HISS predicts that Si$_3$Ge$_2$Sn (Imm2) has a calculated E$_g$ (direct) of 1.050 eV and a reciprocal of the direction-averaged inverse hole effective mass of 0.165 mₑ.
HSE06 predicts that Zn$_4$SrBa (P6/mmm) has a DOS near E$_F$ (about ±0.2 eV) of 0.706 states/eV per atom.
r2SCAN gives YBaB$_2$O$_6$ (R$\bar{3}$) a DOS near E$_F$ (about ±0.2 eV) of 0.859 states/eV per atom, a G$_{VRH}$ of 27.25 GPa, an E$_{Hill}$ of 73.18 GPa, a C$_{11}$ of 151.7 GPa, a C$_{12}$ of 62.31 GPa and a C$_{13}$ of 60.80 GPa.
PBEsol predicts that wolframite-type MoNiO$_4$ (remark: not the ground state) has a volume of 10.2 Å3/atom.
PBEsol gives Pt$_3$Rh$_2$La (Cmmm) a lowest zone-center optical phonon frequency (negative if imaginary) of 51.94 cm^-1, a λ$_{ep}$ of 0.396 and an electron mean free path at 300 K of 5.702 nm.
PBEsol predicts that wurtzite CdO (+3% biaxial strain in the (10-10) plane) has a volume of 16.5 Å3/atom. Experiment gives unstrained CdO (Fm-3m) a volume of 12.94 Å³/atom (diffraction).
r2SCAN gives NbHf$_2$Sb (P4/mmm) a volume of 20.6 Å3/atom.
MS2 gives V$_2$HfB$_6$ (P6/mmm) a DOS near E$_F$ (about ±0.2 eV) of 0.408 states/eV per atom.
PBEsol gives PtPdSr$_2$Ge$_6$ (Amm2) a longitudinal wave speed c$_L$ in a polycrystal of 4.209 km s⁻¹, an isotropic aggregate V$_S$ of 2.176 km s⁻¹ and a Debye temperature Θ$_D$ from the average sound velocity of 266.1 K.
HSE06 gives K4Na2PSb (P-6m2) (remark: without LO-TO splitting) a highest Γ-point phonon frequency of 176 cm^-1.
HSE06 gives HfRuCoAl (F-43m) (remark: doubtful) a calculated E$_g$ (direct) of 0.598 eV.
HSE06 predicts that CaSr$_3$O$_4$ (Pm$\bar{3}$m) (+0.5% uniaxial strain along [001]) has a calculated E$_g$ (direct) of 4.827 eV, a strain energy of 0.144 meV atom⁻¹ and a uniaxial stress (+ tensile, − compressive) of 0.791 GPa.
HSE06 gives SnSi$_3$Ge$_6$ (Cm) (+3.38% shear strain between [010] and [100]) a calculated E$_{gap}$ of 0.75 eV.
PBEsol gives Zr$_2$SrBaO$_6$ (Imm2) a volume of 14.1 Å3/atom.
rev-vdW-DF2 gives AsSeI (P3m1) an enthalpy of formation of -0.32 eV per atom.
HSE06 predicts that ZrGeO$_4$ (I4$_1$/amd) (-1% biaxial strain in the (001) plane) has a calculated E$_{gap}$ of 6.33 eV.